* GeSb2S2Te2 in R3m: DFT (LDA) (remark: doubtful: it includes the strain energy of another functional's geometry) formation energy -0.1 eV/atom
* ordered GaP0.5As0.5 in P3m1, trigonal: DFT-PBEsol lattice constant a 3.911 Å, lattice constant c 12.90 Å, density 4.769 g/cm³, mean distance to the nearest neighbour 2.388 Å
* Na2LiSbO4 in P-6m2, +1% biaxial strain in the (0001) plane, other dimensions held: DFT-PBEsol (remark: without LO-TO splitting) highest zone-center phonon frequency 786 cm-1
* wurtzite GaP in P6_3mc, hexagonal, (0001) in-plane biaxial strain of +1.5%: GW (G0W0@PBEsol) calculated smallest direct gap 1.714 eV; vs observed: GaP (P63mc): band gap = 2.19 eV (nanostructure, film, 10 K, photoluminescence excitation)
* BiSbTe3 in C2/m, monoclinic: PBE+D3(BJ) lattice constant a 15.30 Å, lattice constant b 4.268 Å, lattice constant c 9.691 Å, density 7.511 g/cm³, mean distance to the nearest neighbour 2.927 Å, β of the conventional cell 94.27 °
* GaTaSe4 in P2/m, monoclinic, ε_[001] = +1.5%, uniaxial: PBE+D3(BJ) lattice constant a 5.838 Å, lattice constant b 3.515 Å, lattice constant c 6.604 Å, density 6.943 g/cm³, mean distance to the nearest neighbour 2.559 Å, shortest distance from Ta to its first shell of neighbours 2.577 Å
* BiSb3Se6, ultrathin sheet, both in-plane lattice constants changed by +0.75%: DFT-PBEsol ionization energy 5.5 eV
* Sn3Si4C5Ge2 in Cm, monoclinic: PET-OMat-S (machine-learned potential) lowest optical phonon at the zone centre (negative if imaginary) -85.91 cm⁻¹